Benchmark for C5H5CuN6O (P21/c)

Volume
- calculated, r2SCAN+rVV10: 9.98 Å³/atom
- measured: 10.86 Å³/atom (298 K, diffraction)